Computed values

AgH2PO4 (space group Fdd2); mBEEF (remark: doubtful: it includes the strain energy of another functional's geometry); formation enthalpy -1.55 eV/atom
MgNi2Al (space group Fm-3m); HSE06 hybrid DFT; formation enthalpy -0.44 eV/atom
Na2Li2ZrS2O2 (space group C2/m); MACE-MPA-0 (machine-learned potential); formation enthalpy -1.82 eV/atom
Ni2PdSn2 (space group P3m1); PET-OMat-S (machine-learned potential); formation enthalpy -0.32 eV/atom
NbWGaC (space group Pm); r2SCAN meta-GGA; formation enthalpy -0.31 eV/atom
Mn5Ru (space group Amm2); PET-OMat-S (machine-learned potential); formation enthalpy 0.00 eV/atom
CdCu2O3 (space group Cmmm); HSE06 hybrid DFT (remark: doubtful: it includes the strain energy of another functional's geometry); formation enthalpy -0.52 eV/atom
Hf5TaSiC3 (space group P3m1); r2SCAN meta-GGA; formation enthalpy -0.61 eV/atom
TaIr2 (space group Cmmm); GGA-PBEsol; formation enthalpy -0.66 eV/atom
D0c Pt3Al; DFT-LDA (remark: doubtful: it includes the strain energy of another functional's geometry); formation enthalpy -0.72 eV/atom; vs experiment: Pt3Al (P4/mbm): formation enthalpy = -280 kJ/mol (quoted from the de Boer 1988 and Pretorius 1991 compilations)
SnCl3F3Si (space group C2/m); rVV10; formation enthalpy -1.71 eV/atom
YAu (space group Cmcm); r2SCAN meta-GGA; formation enthalpy -0.98 eV/atom